DFT results

Formula & Space group & System & Functional & Remark & Highest spin magnetic moment among all atomic sites [μB] & experimental value \\
\hline
Ba2FeTe3 & P-6 & - & r²SCAN & - & 3.374 & - \\
F8 Li4 V1 & P2 & - & r²SCAN & - & 0.970 & - \\
PdZnCr4O8 & F-43m & - & r²SCAN & - & 2.880 & - \\
Al1 Ba4 Fe1 Nb2 O12 & Amm2 & uniaxially strained by +4.5% along [010] & HSE & - & 4.192 & - \\
Cl4 Co1 Li2 & Cmmm & - & PBEsol+U & - & 2.701 & ordered moment = 2.19 μB (low temperature orthorhombic, for Co, 3.5 K, neutron powder diffraction) \\
Cr5 La3 O14 Sn1 & P321 & - & PBE+U & - & 2.920 & - \\
Al3 Co1 Ir2 & C2/m & - & GGA-PBEsol & - & 0.116 & - \\
Nb2FeCo3 & P63/mmc & - & GGA-PBE & - & 1.800 & - \\
Cs4 Mn2 O7 Rb2 & P2$_{1}$/c & - & PBE+U & - & 3.120 & - \\
CrVO$_{4}$-III & - & uniaxial [001] strain of -1.5%, laterally clamped & PBE+U & - & 2.815 & unstrained CrVO4 (Cmcm): ordered moment = 2.1 μB (powder, for Cr, 4.2 K, low-resolution neutron diffraction) \\
Hg1 O4 Sb1 V1 & P4$_{3}$22 & - & r²SCAN & - & 0.000 & - \\
B6 Ba2 Co1 O12 & R$\bar{3}$ & - & GGA-PBE & - & 2.631 & - \\
Co1 Cu2 S4 Sn1 & Fmm2 & - & PBE+U & - & 2.393 & - \\
melilite-type Ba$_{2}$MnGe$_{2}$O$_{7}$ & - & - & PBE+U & - & 4.580 & - \\
Nb1 O6 Sn2 Ti1 & P4/mmm & - & revTPSS & doubtful & 0.255 & - \\
rhombohedral Cr$_{2}$S$_{3}$ & - & - & r²SCAN & - & 2.650 & ordered moment = 1.36 μB (β, for Cr, 4.2 K, Cr II site) \\